compound & symmetry & case & method & result & experiment \\
\hline
alpha-vanadium oxysulfate & P4/n & - & r2SCAN+rVV10 & volume 10.7 Å³/atom & volume 11.48 Å³/atom (diffraction) \\
TaIr$_{4}$Ge & C222 & - & r²SCAN & formation energy -0.50 eV/atom & - \\
KC$_{6}$ & P6$_{3}$/mmc & - & r2SCAN+rVV10 & density 2.20 g/cm³; cohesive energy 6.79 eV/atom; states at Fermi level 0.225 per eV per atom & - \\
chalcopyrite ZGP & I$\bar{4}$2d & - & HSE06+D3 & formation energy -0.26 eV/atom & formation enthalpy -96.7 kJ/mol \\
Li$_{2}$MnW$_{3}$O$_{12}$ & P2/c & - & r2SCAN+U & net magnetic moment 0.00 μB/atom & - \\
Ca6Au5 & Immm & - & r²SCAN & calculated band gap 0.00 eV & - \\
Al2AsS & P-3m1 & neutral S vacancy, S-rich & HSE06 & formation energy 4.51 eV & - \\
CuRu$_{2}$O$_{6}$ & P$\bar{1}$ & - & r2SCAN+U & volume 13.1 Å³/atom & - \\